RhPt3 in Pm-3m by LAK -> average volume per atom 16 Å³/atom
orthorhombic Al$_{3}$Ga$_{3}$N$_{5}$P in Pmm2, under uniaxial strain of -1.5% in the [010] direction by PBEsol -> average volume per atom 12 Å³/atom
AuCu5 in P-62m by r2SCAN -> average volume per atom 13 Å³/atom
rhombohedral BaSnO$_{3}$ (barium stannate) in R-3, at p = 5 GPa by rigid-ion Morse (force field) -> average volume per atom 15 Å³/atom [expt.: BaSnO3 (Pm-3m) at ambient pressure: volume 13.87 Å³/atom (diffraction)]
Be2SnPbAs4 in I-4 by optPBE-vdW -> average volume per atom 24 Å³/atom
triclinic Mo$_{2}$NiW$_{2}$ in P1, (001)-plane biaxial strain: +1.5% by PBEsol (remark: doubtful: it relaxed to a cell whose proportions differ from the given one's by over 8%) -> average volume per atom 15 Å³/atom
A15 AuTa$_{3}$, under uniaxial strain of +2.4% in the [110] direction by CHGNet 0.3.0 (machine-learned potential) -> average volume per atom 18 Å³/atom [expt.: unstrained AuTa3 (Pm-3n): volume 17.78 Å³/atom (diffraction)]
monoclinic C$_{3}$LuTi$_{3}$ in Cc by r2SCAN -> average volume per atom 13 Å³/atom